{"compound": "A15 GaCr3", "method": "HSEsol", "cell volume per atom [Å³ per atom]": 14.8, "experimental value": "volume = 12.58 Å³/atom (diffraction)"}
{"compound": "delta-niobium nitride", "method": "LAK", "cell volume per atom [Å³ per atom]": 11.0, "experimental value": "volume = 10.47 Å³/atom (diffraction)"}
{"compound": "MnNi", "space_group": "P4/mmm", "method": "PBE", "cell volume per atom [Å³ per atom]": 11.7, "experimental value": "volume = 11.89 Å³/atom (diffraction)"}
{"compound": "sphalerite-type copper(I) fluoride", "method": "r2SCAN+D4", "cell volume per atom [Å³ per atom]": 13.5}
{"compound": "hexagonal SnMn3", "space_group": "P63/mmc, hexagonal", "method": "HSEsol", "cell volume per atom [Å³ per atom]": 17.6, "experimental value": "volume = 15.77 Å³/atom (diffraction)"}
{"compound": "full-Heusler MnRh2Ge", "method": "r2SCAN+D3", "cell volume per atom [Å³ per atom]": 13.6}
{"compound": "B11 AgZr", "space_group": "P4/nmm, tetragonal", "method": "MS2", "cell volume per atom [Å³ per atom]": 19.7, "experimental value": "volume = 19.85 Å³/atom (diffraction)"}
{"compound": "cubic spinel cadmium indate", "method": "vdW-DF-cx", "cell volume per atom [Å³ per atom]": 13.9, "experimental value": "volume = 13.75 Å³/atom (diffraction)"}
{"compound": "orthorhombic CuLa3O2S3", "space_group": "Pnma, orthorhombic", "method": "r2SCAN+D3", "cell volume per atom [Å³ per atom]": 19.0, "experimental value": "volume = 19.20 Å³/atom (diffraction)"}
{"compound": "rocksalt europium selenide", "space_group": "Fm-3m, cubic", "method": "RPBE", "cell volume per atom [Å³ per atom]": 30.0, "experimental value": "volume = 29.66 Å³/atom (diffraction)"}
{"compound": "rhombohedral cesium germanium iodide (CsGeI3)", "space_group": "R3m, rhombohedral", "method": "r2SCAN+D4", "cell volume per atom [Å³ per atom]": 43.4, "experimental value": "volume = 42.79 Å³/atom (293 K, diffraction)"}
{"compound": "D024 Pd3Zr", "space_group": "P63/mmc, hexagonal", "method": "r2SCAN+D4", "cell volume per atom [Å³ per atom]": 15.9, "experimental value": "volume = 15.74 Å³/atom (diffraction)"}
{"compound": "orthorhombic cesium chromate (Cs2CrO4)", "space_group": "Pnma, orthorhombic", "method": "PBE0", "cell volume per atom [Å³ per atom]": 21.9, "experimental value": "volume = 20.71 Å³/atom (diffraction)"}
{"compound": "orthorhombic PdK2Se10", "space_group": "Pbam, orthorhombic", "method": "revPBE", "remark": "it relaxed far from the starting structure", "cell volume per atom [Å³ per atom]": 41.4}
{"compound": "orthorhombic calcium metatantalate (CaTa2O6)", "space_group": "Pnma, orthorhombic", "method": "r2SCAN+rVV10", "cell volume per atom [Å³ per atom]": 12.3, "experimental value": "volume = 12.41 Å³/atom (diffraction)"}
{"compound": "orthorhombic VCuRb2S4", "space_group": "Fddd, orthorhombic", "method": "revPBE+D3", "cell volume per atom [Å³ per atom]": 25.6, "experimental value": "volume = 26.55 Å³/atom (293 K, diffraction)"}